{"formula": "rhombohedral phosphorus", "sg": "R-3m, rhombohedral", "case": "at a pressure of 4 GPa", "xc": "rVV10", "average volume per atom [Å³ per atom]": 21, "experiment": "P (Cmce) at ambient pressure: volume 19.03 Å³/atom (293 K, diffraction)"}
{"formula": "Nb2RuAg3", "sg": "P63/mmc", "xc": "HSE06", "bulk modulus [GPa]": 161}
{"formula": "YFeGa", "sg": "P4/nmm", "xc": "HSE06", "remark": "doubtful: it includes the strain energy of another functional's geometry", "ΔEf [eV/atom]": 0.0}
{"formula": "tetragonal AlNi2Hf2As", "sg": "I-42d, tetragonal", "xc": "DD-r²SCANH", "calculated bandgap [eV]": 0.8}
{"formula": "B2 TiRu", "sg": "Pm-3m", "xc": "WC", "optical reflectivity at a wavelength of 589 nm [%]": 59.15, "real part of the complex refractive index at 589 nm": 5.052, "extinction coefficient at 589 nm": 3.584, "real part of the complex refractive index at 193 nm": 0.843, "extinction coefficient at 193 nm": 2.633}
{"formula": "Au3Mg4", "sg": "I4/mmm", "xc": "PET-OMat-S (machine-learned potential)", "wavenumber of the lowest-lying optical phonon at the Brillouin zone centre (negative if imaginary) [1/cm]": 49.43}
{"formula": "orthorhombic Hg7O3Cl2", "sg": "Pbcm, orthorhombic", "case": "+1% biaxial strain parallel to (001)", "xc": "DSH+SOC", "calculated Eg^dir [eV]": 2.170}
{"formula": "orthorhombic barium metaniobate", "sg": "Pmma, orthorhombic", "case": "-0.8% biaxial strain parallel to (010)", "xc": "HSE06", "calculated Eg^dir [eV]": 3.865, "experiment": "unstrained BaNb2O6 (C2221): band gap 3.77 eV (powder, diffuse reflectance)"}
{"formula": "monoclinic ordered Hf0.25Ti0.75O2", "sg": "Cm, monoclinic", "case": "+1% biaxial strain parallel to (001)", "xc": "PBEsol", "direction-averaged hole mass mh (harmonic mean) [m₀]": 2.819, "E(ε) − E(0) [meV atom⁻¹]": 1.814, "mean biaxial stress (tension positive) [GPa]": 2.667}
{"formula": "Cs2UO2I4", "sg": "C2/m", "xc": "MACE-MPA-0 (machine-learned potential)", "average volume per atom [Å³ per atom]": 43}
{"formula": "tetragonal AuPdSi4", "sg": "P4/mmm, tetragonal", "xc": "PBEsol", "ρ_calc [g/cc]": 6.800, "average nearest-neighbour interatomic distance [Å]": 2.519, "cell parameter a [Å]": 4.099, "unit-cell parameter c [Å]": 6.041, "average of the 10 shortest interatomic distances from the Si site [Å]": 2.782}
{"formula": "YAlCO", "sg": "R-3m", "case": "-0.8% uniaxial strain along [11-20]", "xc": "r²SCAN", "average volume per atom [Å³ per atom]": 13}